{"formula": "orthorhombic CH₄N₂Se", "sg": "Pmc2₁", "case": "on the lattice of CH4N2S", "xc": "r2SCAN+D3(BJ)-ATM+SOC", "remark": "doubtful: a control may not isolate what it is meant to, or may not be quite as described", "harmonic mean of the directional hole effective masses [m_0]": 0.946}
{"formula": "cubic cesium lead tribromide", "sg": "Pm3̄m", "case": "+1% uniaxial strain along [110]", "xc": "SCAN", "harmonic mean of the directional hole effective masses [m_0]": 0.166, "strain energy per atom [meV atom⁻¹]": 0.169, "uniaxial stress (tension positive) [GPa]": 0.146, "experiment": "unstrained CsPbBr3 (Pnma): hole mass = 0.26 m_e (angle-resolved photoelectron spectroscopy)"}
{"formula": "PbAgTeF", "sg": "P4/nmm", "xc": "PBEsol+SOC", "remark": "doubtful", "harmonic mean of the directional hole effective masses [m_0]": 0.748}
{"formula": "rhombohedral Li₂O₆SSi", "sg": "R3", "xc": "r2SCAN", "harmonic mean of the directional hole effective masses [m_0]": 3.302, "arithmetic mean of the Voigt and Reuss shear moduli [GPa]": 74.22, "E_VRH [GPa]": 185.7, "elastic stiffness c11 [GPa]": 421.6, "elastic stiffness c12 [GPa]": 125.8}
{"formula": "trigonal Cl₆CoCsMn", "sg": "P312", "xc": "HSE06", "remark": "doubtful", "harmonic mean of the directional hole effective masses [m_0]": 4.168}
{"formula": "tetragonal K₃MnO₄ (potassium hypomanganate)", "sg": "I4̄2m", "xc": "r2SCAN", "remark": "doubtful", "harmonic mean of the directional hole effective masses [m_0]": 4.931}
{"formula": "SrY2Te4", "sg": "P2/m", "xc": "LDA", "harmonic mean of the directional hole effective masses [m_0]": 0.317}
{"formula": "Cd4OS3", "sg": "Pmn21", "case": "+1.5% uniaxial strain along [100]", "xc": "r2SCAN", "harmonic mean of the directional hole effective masses [m_0]": 0.431, "strain energy per atom [meV atom⁻¹]": 0.731, "uniaxial stress (tension positive) [GPa]": 0.712}